r2SCAN+D3(BJ) gives HfZrCl4 (Pm) an average volume per atom of 21.1 Å3/atom.
DFT (PBEsol) predicts that Ti4NbCo (P4/mmm) has an average volume per atom of 15.4 Å3/atom.
PET-MAD-S 1.6 (machine-learned potential) predicts that LaYPtPd (Amm2) has an average volume per atom of 23.7 Å3/atom.
PET-OMAD-S (machine-learned potential) predicts that cotunnite-type CaF2 has an average volume per atom of 12.2 Å3/atom. Experiment gives CaF2 (Fm-3m) a volume of 13.59 Å³/atom (diffraction).